crystal, symmetry, case, functional, remark, result
Co14Al, P42/mnm, -, DFT-r2SCAN, -, net magnetic moment 1.68 μB per atom
CsRh3O6, C2/m, -, DFT-r2SCAN, -, volume 13.7 Å³ per atom
hexagonal Sr3SbBO3, No. 194, start: r²SCAN, G₀W₀@r²SCAN, -, least direct gap by G0W0 from r2SCAN 3.78 eV; excess of the least direct gap over the band gap by G0W0 from r2SCAN 0.05 eV
hexagonal ZrSm5N6, No. 194, -, DFT-r2SCAN, 4f moments left out; the magnetic order is undecided, net magnetic moment 0.04 μB per atom
(0 1 4)-oriented triclinic ZnMgCuTe3 surface, No. 2, -, r²SCAN+rVV10, -, work function 5.00 eV
Ba2Pd9Hg, P-6m2, (10-11) surface, r²SCAN+rVV10, -, surface energy 1.37 J/m²
Fe3As, P63/mmc, -, DFT-r2SCAN, -, volume 12.6 Å³ per atom
Sr5La2Pd17, Cmm2, "neutral Pd vacancy, Pd-rich", DFT-r2SCAN, -, formation energy 0.16 eV
(0 0 1)-oriented tetragonal Al4W24BaB24As2 surface, No. 111, another cut, DFT-r2SCAN, -, surface energy 0.67 J/m²
tetragonal TiSi9C10, No. 115, -, r²SCAN+rVV10, -, density 3.30 g/cm³; energy above competing phases 112 meV/atom; cohesive energy 6.55 eV/atom
tetragonal CdAgLiGeS4, No. 82, -, DFT-r2SCAN, -, net magnetic moment 0.00 μB per atom
orthorhombic copper metavanadate (CuV2O6), No. 55, (1 1 0)-oriented surface, DFT-r2SCAN, -, surface energy 0.44 J/m²
monoclinic TaErCa2O6, No. 14, -, DFT-r2SCAN, 4f moments left out, net magnetic moment 0.00 μB per atom
orthorhombic FeCoCa2O5, No. 46, -, DFT-r2SCAN, -, density 4.15 g/cm³; energy above competing phases 49 meV/atom; cohesive energy 5.36 eV/atom
triclinic SrLi3SiO3N, No. 2, -, an estimate of Ce³⁺'s light (r²SCAN+U ΔSCF and a learned potential's force constants), -, estimated Stokes shift of Ce³⁺ 0.40 eV; estimated width of each of Ce³⁺'s two emission bands at 300 K 252 meV
cubic PtNi3N, No. 221, -, DFT-r2SCAN, -, volume 10.7 Å³ per atom
(0001)-oriented rhombohedral Pt3Ni4 surface, No. 166, -, DFT-r2SCAN, -, surface energy 1.00 J/m²
Zr3Ta2Si3C, P63/mcm, (10-10) surface, DFT-r2SCAN, -, surface energy 2.28 J/m²
orthorhombic Ni4ScSi, No. 65, -, DFT-PBEsol, -, volume 12.4 Å³ per atom
hexagonal La6Cs2Te9, No. 193, -, r²SCAN+rVV10, -, volume 41.7 Å³ per atom
tetragonal In2BaSiSe6, No. 97, -, HSE06+D3, -, theoretical band gap 2.73 eV
NaGa3O5, C2/m, (100) surface, DFT-r2SCAN, -, surface energy 0.71 J/m²
triclinic V2CrO4, No. 1, -, DFT-r2SCAN, -, density 5.05 g/cm³; energy above competing phases 101 meV/atom; cohesive energy 5.83 eV/atom; states at Fermi level 0.18 per eV per atom
tetragonal Zn3Pt, No. 139, -, DFT-r2SCAN, -, bulk modulus 151 GPa